According to r²SCAN+rVV10, monoclinic YH2Cl (space group No. 11) has a volume of 14.4 Å³/atom.
At the DFT-r2SCAN level, monoclinic Ba2TaO3(BO3) (space group No. 9) shows a mass density of 6.25 g/cm^3 and an E_coh per atom of 6.68 eV per atom.
According to DFT-HSE06, OsAsTe (space group Fdd2) has a calculated direct gap Eg^dir of 2.00 eV.
At the DFT-HSE06 level, orthorhombic thallium cadmium tin selenide Tl2CdSnSe4 (space group No. 63) shows a calculated band-gap energy of 1.13 eV. Experiment gives Tl2CdSnSe4 (I-42m) a band gap of 1.39 eV (optical).
According to DFT-PBE, orthorhombic potassium sodium thallium arsenide K2NaTlAs2 (space group No. 72) has a formation energy from the elements of -0.38 eV per atom.
At the r²SCAN+U level, ZnCoF5 (space group C2/c) (no spin) shows a mass density of 4.60 g/cm^3.
According to DFT-r2SCAN, RbSnI3 (space group Pm-3m) has a mass density of 4.07 g/cm^3, a decomposition energy (negative if stable) of 48 meV atom⁻¹ and an E_coh per atom of 2.54 eV per atom.
According to r²SCAN+rVV10, HgZn4S5 (space group I-4) has a formation energy from the elements of -0.81 eV per atom.
According to DFT-r2SCAN, hexagonal titanium molybdenum nitride TiMoN2 (space group No. 194) (spin-paired calculation) has a formation energy from the elements of -1.12 eV per atom.
According to r²SCAN+U, orthorhombic lithium nickel aluminum oxide LiNi2AlO4 (space group No. 65) has a mass density of 5.14 g/cm^3.
At the DFT-r2SCAN level, tetragonal scandium beryllium germanide ScBeGe (space group No. 109) shows a mass density of 4.48 g/cm^3, a decomposition energy (negative if stable) of 25 meV atom⁻¹, an E_coh per atom of 4.53 eV per atom and a N(EF) of 0.37 per eV per atom.
According to DFT-HSE06, cubic potassium zinc manganese fluoride K2ZnMnF6 (space group No. 225) has a calculated band-gap energy of 4.57 eV.